Calculated properties

| Formula | Space group | System | Method | Bulk modulus [GPa] | experiment |
|---|---|---|---|---|---|
| FeCoPt | P3m1 | - | EAM (force field) | 177 | - |
| ordered Si$_{0.5}$Ge$_{0.5}$ | I-4m2 | - | GGA-PBE | 73 | - |
| H-phase Ti$_2$AlN | - | - | GGA-PBEsol | 166 | bulk modulus = 169 GPa (powder, synchrotron X-ray diffraction in a diamond anvil cell to about 50 GPa) |
| Ga5NP3As | Cm | - | GFN1-xTB (tight binding) | 68 | - |
| MgSnN2 | P3m1 | - | DFT-LDA | 121 | - |
| wurtzite InAs | P63mc | - | GGA-PBEsol | 56 | InAs (F-43m): bulk modulus = 58 GPa |
| B$_2$NP | P3m1 | - | GGA-PBEsol | 222 | - |
| PtSe | Fm-3m | on the lattice of PdSe | PET-OMAD-S (machine-learned potential) | 151 | - |